Calculated properties

[r²SCAN] Sr2NpHfO6 [C2/m]: net moment = 0.00 μB per atom
[r²SCAN] Ni6Cu3Zn [Cm]: net moment = 0.29 μB per atom
[r²SCAN] MnPt5 [P4/mmm]: net moment = 0.00 μB per atom
[r²SCAN] Pa2CTe2 [C2/m]: net moment = 0.00 μB per atom
[r²SCAN] Pd2MnSn [P4/mmm]: net moment = 0.00 μB per atom [measured: Pd2MnSn (Fm-3m): saturation moment per atom 1.058 μB (saturation magnetisation)]
[r2SCAN+U] CsCeCr2O8 [C2/m]: net moment = 0.08 μB per atom
[r²SCAN] ScNi8Au3 [R3m]: net moment = 0.28 μB per atom
[r2SCAN+rVV10] Ti2VTe6 [C2/m]: net moment = 0.00 μB per atom
[r²SCAN] ordered Sc3Se0.5S1.5 [P2_1/m]: net moment = 0.07 μB per atom
[r²SCAN] YMnSb3 [Pbcm]: net moment = 0.64 μB per atom
[r2SCAN+rVV10] Ba3InGa [Cmcm]: net moment = 0.00 μB per atom
[r2SCAN+rVV10] LiMnUSe4 [Imma]: net moment = 0.86 μB per atom
[r²SCAN] Gd11Y5O24 [C2]: net moment = 0.17 μB per atom
[r²SCAN] CrPdPt2 [P4/mmm]: net moment = 0.00 μB per atom
[r2SCAN+U] Sr2NiRhO6 [Fm-3m]: net moment = 0.00 μB per atom
[r²SCAN] RbKCu2F8 [I-4]: net moment = 0.00 μB per atom
[r2SCAN+rVV10] GdSbTe3 [R3m]: net moment = 0.00 μB per atom
[r²SCAN] YMn9Fe3 [C2/m]: net moment = 0.09 μB per atom
[r2SCAN+U+rVV10] K2WBr6 [I4/m]: net moment = 0.00 μB per atom
[r2SCAN+rVV10] YMgTe2 [Amm2]: net moment = 0.00 μB per atom
[r²SCAN] TaMoCo6 [Pmm2]: net moment = 0.00 μB per atom
[r²SCAN] Mn3S4 [P-1]: net moment = 0.00 μB per atom
[r2SCAN+rVV10] Na3Ac3US8 [R-3m]: net moment = 0.13 μB per atom
[r2SCAN+rVV10] Co2TeSe3 [C2/m]: net moment = 0.00 μB per atom
[r2SCAN+rVV10] C22H28MnN6O10S2 [P-1]: net moment = 0.07 μB per atom
[r²SCAN] CaNi3Cu2 [P6/mmm]: net moment = 0.10 μB per atom
[r²SCAN] HfMnZn17 [R3m]: net moment = 0.22 μB per atom
[r2SCAN+rVV10] PdNpCl6 [C2/m]: net moment = 0.00 μB per atom
[r²SCAN] Co2PdPt2 [C2/m]: net moment = 1.05 μB per atom
[r2SCAN+rVV10] K4CrS4 [P4_2/nmc]: net moment = 0.22 μB per atom
[r²SCAN] K2BaZn3F12 [R-3m]: net moment = 0.11 μB per atom
[r²SCAN] AgMgRuF6 [P-31c]: net moment = 0.11 μB per atom